Compound; Symmetry; System; Theory; Remark; Cell volume per atom [A^3/atom]; measured
TlSnSbBr6; P312; -; r2SCAN; -; 38.2; -
Mg2MoInO6; R3; -1% biaxial strain in the (0001) plane; r2SCAN; -; 10.9; -
YCoIn5; P4/mmm; +1.6% uniaxial strain along [001]; r2SCAN; -; 22.2; -
Pt5FeZn4; P4/mmm; -; PBEsol; -; 13.9; -
Ba2WCuO6; I4/mmm; ε_biax = -1% in the (001) plane; r2SCAN; -; 13.4; unstrained Ba2WCuO6 (I4/m): volume 13.37 Å³/atom (diffraction)
Cd3Zn2Te4Se; Cm; at 3 GPa; Stillinger-Weber (force field); -; 28.7; -
elpasolite Cs2KTbCl6; -; -; r2SCAN; -; 35.2; -
Ag3AuCd2Ge2S4Se4; C2; -; PBEsol; -; 23.8; -
FeNi5; Cmmm; -; PBEsol; -; 10.5; -
CsTlIn2ICl3; Pm; -; HSE06; -; 41.1; -
ordered Ba0.5Ca0.5AgAs; P-3m1; +0.75% strain applied along the [11-20] axis; HSE06; -; 25.1; -
Ni3Sb2; Ibam; ε_biax = +1% in the (001) plane; HSE06; -; 15.7; -
TiTa2Nb6; P-31m; -; PBEsol; -; 17.4; -
ordered Al0.5In0.5TaO4; Cm; -; PBEsol; -; 13.1; -
C6H4FNO; P2_1; -; PET-MAD-S 1.6+D3(BJ) (machine-learned potential); -; 11.2; -
Cd2LaRh; Cmcm; -; PET-OMAD-S (machine-learned potential); doubtful: it relaxed to a cell whose proportions differ from the given one's by over 8%; 21.9; -
HfAu4Zn; F-43m; -; PBEsol; -; 18.1; -
Ag4BaAs2; R-3m; -; SevenNet-l3i5 (machine-learned potential); -; 22.8; -
AgScInAl; Pmmm; +1.5% strain applied along the [010] axis; r2SCAN; -; 19.5; -
Cd5Mg2Te7; R3m; -; r2SCAN; -; 34.8; -
Pb2NiO3F; P4/nmm; -; PET-OMat-S (machine-learned potential); -; 14.4; -
Rb2TiWN4; I-4; ε_biax = -1% in the (001) plane; PBEsol; -; 18.1; -
Nb2Ru5; R-3m; -; PBEsol; -; 14.5; -
Rh3Tl4; R-3m; -; PET-OMat-S (machine-learned potential); -; 20.5; -